Calculated properties

compound & space group & case & theory & remark & V/N [Å^3/atom] & measured \\
\hline
LiRuF6 & P312 & - & vdW-DF-C09 & - & 11.7 & - \\
ordered SrS0.5Se0.5 & R-3m & - & MS0 & - & 29.5 & - \\
CoBiS & Pmn21 & - & DFT (r2SCAN) & - & 18.2 & - \\
LaCu2Al3 & P6/mmm & - & PET-OMAD-S (machine-learned potential) & - & 17.2 & - \\
Sn5Si2C & P3m1 & - & mBEEF & - & 26.2 & - \\
TiTaNbRu3 & P3m1 & - & r2SCAN+SOC & - & 15.3 & - \\
TaNb2Ru2N5 & P3m1 & - & optB88-vdW & - & 10.8 & - \\
ordered HgS0.75Se0.25 & Cm & - & Stillinger-Weber (force field) & - & 25.8 & - \\
CsRb2SbF6 & R3 & - & PET-MAD-S 1.6 (machine-learned potential) & - & 21.5 & - \\
ordered K0.5Rb0.5MgBi & P4mm & - & DFT (r2SCAN) & - & 34.9 & - \\
Ta2V2CN & P-3m1 & - & PET-MAD-S 1.6 (machine-learned potential) & - & 12.2 & - \\
LiTiRuP & F-43m & - & DFT (r2SCAN) & - & 12.6 & - \\
ordered Cd0.5Zn0.5S0.5Se0.5 & P3m1 & -0.8% biaxial strain in the (0001) plane & hybrid DFT (HSE06) & - & 24.1 & - \\
AgRhSe2 & R-3m & - & DFT-LDA & - & 18.1 & - \\
FePdPt2 & P4/mmm & +0.75% uniaxial strain along [110] & hybrid DFT (HSE06) & - & 14.7 & - \\
InAl2NP2 & P3m1 & at 8 GPa & DFT (PBEsol) & - & 17.3 & - \\
Y4NO3 & Pm-3m & - & hybrid DFT (HSE06) & - & 13.8 & - \\
ZnPd2Si2 & C2/m & - & DFT (PBEsol) & - & 15.7 & - \\
Co3CuAl2 & P4mm & +3% biaxial strain in the (001) plane & OFR2 & - & 11.6 & - \\
ordered Cd0.8Hg0.2S & I-4m2 & - & r2SCAN+SOC & - & 25.4 & - \\
Ba2CN2Cl2 & C2/m & - & WC & - & 24.2 & - \\
FePt2Ni & P4/mmm & - & DFT (r2SCAN) & - & 13.5 & - \\
Ta3Mo3Sb2 & R32 & - & rVV10 & - & 18.0 & - \\
ordered Cs0.5Rb0.5K0.5Na0.5S & Pmm2 & - & DFT-LDA & - & 29.6 & - \\
ordered Zr0.5Ti0.5NiGe2 & P4mm & at 15 GPa & r2SCAN+rVV10 & - & 13.8 & - \\
CuAu2Ag6Sn3 & C2/m & - & SOGGA & - & 17.5 & - \\
SbTeS & P-1 & - & hybrid DFT (HSE06) & doubtful: the cell's symmetry or starting geometry may have kept it from a lower structure & 30.0 & - \\
zinc-blende GaN & - & - & DFT-LDA & - & 11.2 & GaN (P63mc): volume = 11.52 Å³/atom (diffraction) \\
Hf3Zn2In & P4/mmm & - & PET-OMat-S (machine-learned potential) & - & 19.3 & - \\
RbAg2RhF6 & R-3 & - & DFT (PBEsol) & - & 16.4 & - \\
HfScCo & Ima2 & - & HSE12s & - & 18.2 & - \\
NaHg2GaS4 & I-42m & - & MS1 & - & 24.8 & - \\